Pt₃Ni₄ (Immm, orthorhombic), (0 1 0) face, 8.9 Å thick film by WC -> density of states within about 0.2 eV of the Fermi energy 1.570 states/eV per atom, spin polarisation in the vicinity of the Fermi level -62.63 %, highest spin moment of any atom 0.826 Bohr magnetons
CoPS₃ (C2/m, monoclinic), sheet, 1-layer by rev-vdW-DF2 -> cleavage energy Ecl 0.34 J/m2
PdAu2In (P4/mmm) by r2SCAN+SOC -> density of states within about 0.4 eV of the Fermi energy 0.384 states/eV per atom
W₄Mo₃ (R3m, rhombohedral), (112̄0) face, 8.9 Å thick film by PBEsol -> work function φ 4.84 eV
Co2Pt3NiCuAu (P-1) by PBEsol -> density ρ 15.96 g/cm³, average distance from each atom to its closest neighbor 2.532 Å, unit cell dimension a 4.565 Å, length of lattice vector b 5.376 Å, lattice parameter c 9.546 Å, mean Cu–neighbor distance (12 nearest neighbors) 2.714 Å
stannite-type Cu₂HgSiTe₄, (1 0 0) face, 15.2 Å thick film by HSE06 -> calculated min. direct gap 0.606 eV
Sn2ZrF8 (C2/m), sheet, 1 layer by r2SCAN+rVV10 (remark: doubtful: the result may have an error that comes from the set-up or the analysis) -> effective mass of electrons 3.82 m₀
LaAu2GaSn (P4/nmm), (100) surface, 9.1 Å film by PBEsol -> surface formation energy 1.07 J/m2
PtSSe (Pm, monoclinic), sheet, 1-layer by r2SCAN+D3(BJ) -> ΔEf -0.38 eV atom⁻¹
NaCr₅Se₈ (C2/m, monoclinic), neutral native Se interstitial, periodic cell with 28 atoms by BLYP -> net spin magnetic moment per cell 30 Bohr magnetons, highest spin moment of any atom 2.837 Bohr magnetons
Nb₅PdSe₈ (Pm, monoclinic), intermediate defect pair by GFN1-xTB (tight binding) (remark: doubtful: it includes the strain energy of another functional's geometry) -> pair association energy (negative favors association) 0.603 eV
AgBiOSe (P4/nmm, tetragonal) by MN12-SX -> calculated maximum bandgap in the neighbourhood of the Fermi energy 1.228 eV, calculated HOMO-LUMO gap 1.228 eV [measured: band gap = 0.95 eV (powder, diffuse reflectance)]